With DFT-r2SCAN, we obtain for PtAl2 (space group I4/mmm) (-3% biaxial strain in the (001) plane) (remark: without LO-TO splitting) a highest Γ-point phonon frequency of 437 1/cm. Calculations on B2NP (space group P-3m1) with rev-vdW-DF2 (remark: without LO-TO splitting) yield a highest Γ-point phonon frequency of 729 1/cm. With RPBE, we obtain for ordered Mg0.75Zn0.25S (space group Pm-3m, #221) (biaxially strained by -1.5% in the (001) plane) (remark: without LO-TO splitting) a highest Γ-point phonon frequency of 314 1/cm. With rigid-ion Morse (force field), we obtain for octalithium stannate (Li8SnO6) (space group P63cm, #185) (remark: without LO-TO splitting) a highest Γ-point phonon frequency of 800 1/cm. Calculations on ordered Ta0.5Nb0.5P (space group Imm2, #44) (+0.5% axial strain in the [010] direction) with DFT-PBEsol (remark: without LO-TO splitting) yield a highest Γ-point phonon frequency of 400 1/cm. Calculations on Cu2 N1 P1 Pb1 (space group P4/mmm, #123) with PET-OMat-S (machine-learned potential) (remark: without LO-TO splitting) yield a highest Γ-point phonon frequency of 593 1/cm. Calculations on Mo2 N4 Nb1 Ti1 (space group Pmmm, #47) with AM05 (remark: without LO-TO splitting) yield a highest Γ-point phonon frequency of 605 1/cm. Calculations on ordered Sn0.125Si0.875 (space group Amm2, #38) (biaxially strained by +2% in the (001) plane) with GFN1-xTB (tight binding) (remark: without LO-TO splitting) yield a highest Γ-point phonon frequency of 444 1/cm. Calculations on L12 Cu3Au with DFT-PBEsol (remark: without LO-TO splitting) yield a highest Γ-point phonon frequency of 242 1/cm. With DFT-PBEsol, we obtain for B2 NiAl (space group Pm-3m) (-1.5% biaxial strain in the (001) plane) (remark: without LO-TO splitting) a highest Γ-point phonon frequency of 310 1/cm. With PET-OMat-S (machine-learned potential), we obtain for NaScN2I2 (space group P4/mbm) (remark: without LO-TO splitting) a highest Γ-point phonon frequency of 1826 1/cm. With DFT-PBEsol, we obtain for BaO (space group Fm-3m) (on the lattice of SrO) (remark: without LO-TO splitting) a highest Γ-point phonon frequency of 186 1/cm. Experiment gives unstrained BaO (cubic, Fm-3m) a zone-centre TO phonon of 132 cm⁻¹. With DFT-PBEsol, we obtain for BaSe (space group Fm-3m) (on the lattice of BaTe) (remark: without LO-TO splitting) a highest Γ-point phonon frequency of 63 1/cm. With MACE-MPA-0 (machine-learned potential), we obtain for N2 Nb1 P1 Ta2 (space group Pm, #6) (remark: without LO-TO splitting) a highest Γ-point phonon frequency of 405 1/cm. With DFT-PBEsol, we obtain for cubic scandium mononitride (+1.12% shear deformation between [110] and [001]) (remark: without LO-TO splitting) a highest Γ-point phonon frequency of 307 1/cm. In the lab, ScN (Fm-3m) shows a highest zone-centre phonon of 340.7 cm⁻¹ (film, spectroscopic ellipsometry). Calculations on ordered In0.5Al0.5Sb (space group P-4m2, #115) (-2.25% biaxial strain in (001), no Poisson relaxation) with MACE-MPA-0 (machine-learned potential) (remark: without LO-TO splitting) yield a highest Γ-point phonon frequency of 299 1/cm. With GFN1-xTB (tight binding), we obtain for Pb5 S1 Se1 Te3 (space group I4mm, #107) (remark: without LO-TO splitting) a highest Γ-point phonon frequency of 266 1/cm. Calculations on marcasite iron ditelluride (-2% axial strain in the [010] direction) with DFT-PBE (remark: without LO-TO splitting) yield a highest Γ-point phonon frequency of 272 1/cm. With DFT-PBE, we obtain for Al2 Cu1 Rh1 (space group Fm-3m, #225) (remark: without LO-TO splitting) a highest Γ-point phonon frequency of 298 1/cm. Calculations on Fe4Co3Ni (space group I4/mmm) with DFT-PBE (remark: without LO-TO splitting) yield a highest Γ-point phonon frequency of 277 1/cm. With PET-OMAD-S+D3(BJ) (machine-learned potential), we obtain for ordered WS1.75Te0.25 (space group P3m1, #156) (remark: without LO-TO splitting) a highest Γ-point phonon frequency of 432 1/cm. Calculations on TaGaB4 (space group Pmmm) with MACE-MPA-0 (machine-learned potential) (remark: doubtful: it relaxed to a cell whose proportions differ from the given one's by over 8%; without LO-TO splitting) yield a highest Γ-point phonon frequency of 837 1/cm. Calculations on Ge5 Pb3 Sn2 (space group I-4m2, #119) with DFT-PBE (remark: without LO-TO splitting) yield a highest Γ-point phonon frequency of 205 1/cm. Calculations on ordered Sc0.625Al0.375N (space group Pm, #6) with PET-OMat-S (machine-learned potential) (remark: without LO-TO splitting) yield a highest Γ-point phonon frequency of 708 1/cm.